Within BLYP, a (110) slab of tetragonal Ta3In (P4/mmm) (12.1 Å film) is found to have a work function of 4.03 eV.
The Ti_As defect (6-fold site) in monoclinic diarsenic triselenide (C2/m) (8.33% Ti) was studied in r2SCAN+rVV10 (remark: doubtful: a missing or small moment may come from starting with too little spin, or none), where its calculated gap between filled and empty levels equals 0.000 eV.
The Br_Te defect in hexagonal Zr2BTe (P63/mmc) (12.5% Br) was studied in optB88-vdW, where its density of states within about 0.4 eV of the Fermi level equals 0.446 states/eV per atom.
Within SevenNet-0 (machine-learned potential), monoclinic HfV3Co4Si4 (Pm) is found to have a bulk modulus of 199 GPa.
Within LDA, the (001) surface of Zr2O (P42/mnm) (9.8 Å film) is found to have a work function of 3.55 eV.
A neutral Rh vacancy (site 2 of 2) in BaRh2Si9 (P-1) (48-atom cell) was studied in HSE06, where its calculated gap between filled and empty levels equals 0.000 eV.
Within HSE06, a (100) slab of monoclinic TiMo8 (C2/m) (12.0 Å film) is found to have a work function of 3.90 eV.
Within PBEsol, monoclinic LaAlSiO5 (C2/c) is found to have a formation energy of -3.24 eV per atom.
Within HSE06, Sb substituting for Te (next to 4 Cd) in Cd3HgSeTe3 (P3m1) (1 in 12) is found to have a calculated widest gap near the Fermi level of 0.511 eV and a calculated gap between filled and empty levels of 0.000 eV.
The Ag_Cu defect in cubic Co7Cu (Fm-3m) (1 in 4) was studied in PBEsol, where its substitution energy equals 1.17 eV.
Experimentally, La2MnNiO6 (P21/c) has a band gap of 1.4 eV. Within PBEsol, double perovskite La2MnNiO6 (P21/c) is found to have a calculated widest gap near the Fermi level of 0.455 eV and a calculated gap between filled and empty levels of 0.455 eV.
Se substituting for N in Ti2AlN (P63/mmc) (1 in 8) was studied in PBEsol, where its substitution energy equals 4.96 eV.
A neutral Au vacancy in HfNiAuAl (P-3m1) (32-atom cell) was studied in r2SCAN+SOC, where its density of states within about 0.4 eV of the Fermi level equals 0.431 states/eV per atom.
Ta3V2Ni (Cmmm) was studied in LDA, where its density of states within about 0.4 eV of the Fermi level equals 1.181 states/eV per atom.
Within MACE-MPA-0 (machine-learned potential), La2Pd2Ge (P4/mbm) is found to have a formation energy of -0.82 eV per atom.
The N_i^{0} defect in cubic ScZr6N8 (Fm-3m) (30-atom cell, from the pure elements) was studied in r2SCAN+D3(BJ)-ATM, where its formation energy equals 3.15 eV.
A (001) slab of monoclinic Pd6Cu2Ge (C2/m) (15.4 Å film) was studied in v2-sregTM, where its work function equals 4.50 eV.
Within LDA, As substituting for S (next to 3 Cd) in PbCd3S4 (Pm) (1 in 16) (remark: doubtful) is found to have a net spin moment of the cell of 0.000 μB and a largest spin moment on one atom of 0.000 μB.
Within PBEsol, the Vac_O^{0} defect (site 5 of 6) in monoclinic Ti3VO6 (Pm) (30-atom cell) is found to have a mean outward shift of the defect site's first shell of neighbours of 0.054 Å and a largest shift of a host atom of 0.176 Å.
hexagonal Mg6Y2Zr (P6/mmm) was studied in PBEsol, where its formation energy equals 0.00 eV per atom.
Within r2SCAN+SOC, tetragonal La2PdGa (P4/mmm) (remark: doubtful) is found to have a density of states within about 0.2 eV of the Fermi level of 0.563 states/eV per atom.
Within BLYP, a (11-20) slab of rhombohedral RuNi2Cu (R3m) (3.8 Å film) (remark: doubtful) is found to have a magnetic moment of 0.38 μB per atom.
The (110) surface of YAg2Al (Fm-3m) (11.9 Å film) was studied in HSE06, where its density of states within about 0.2 eV of the Fermi level equals 0.406 states/eV per atom.
Within r2SCAN+D3(BJ)-ATM, Ag4HgGe2S7 (Cc) (remark: doubtful: it includes the strain energy of another functional's geometry) is found to have a formation energy of -0.35 eV per atom.
Within LDA, Ca2MgSe3 (Immm) is found to have a hole mass (harmonic mean over directions) of 0.389 m_e.
The H_i^{0} defect in tetragonal SrYGa (P4/nmm) (24-atom cell) was studied in r2SCAN (remark: doubtful: the cells may differ in a second way, such as a distortion that only some of them made, so their differences needn't come from the stated change), where its largest shift of a host atom equals 0.396 Å.
orthorhombic Tl2PdClBr3 (Amm2) was studied in PBEsol, where its transverse speed of sound in a polycrystal equals 1.177 km/s and its elastic Debye temperature equals 123.1 K.
A neutral Pt vacancy (site 5 of 5) in MoCoPt14 (P4/mmm) (32-atom cell, from the pure elements) was studied in r2SCAN+rVV10 (remark: doubtful: it includes the strain energy of another functional's geometry), where its formation energy equals 1.51 eV.
Within r2SCAN, a (11-20) slab of hexagonal SrZnSi (P63/mmc) (8.5 Å film) is found to have an ionization energy of 3.60 eV.
cubic Ti3SnC (Pm-3m) was studied in MACE-MPA-0 (machine-learned potential), where its longitudinal speed of sound in a polycrystal equals 6.135 km/s, its transverse speed of sound in a polycrystal equals 3.391 km/s and its elastic Debye temperature equals 456.1 K.
Within r2SCAN, the V_Ru^{0} defect (next to 1 Ag, 7 Al, 2 Co and 4 Ru) in monoclinic Ru3CoAgAl5 (Cm) (30-atom cell) is found to have a mean outward shift of the defect site's first shell of neighbours of -0.039 Å and a largest shift of a host atom of 0.317 Å.
Within MS-B86bl, the Y_Ti defect in L12 TiIr3 (1 in 8) is found to have a density of states within about 0.4 eV of the Fermi level of 0.753 states/eV per atom.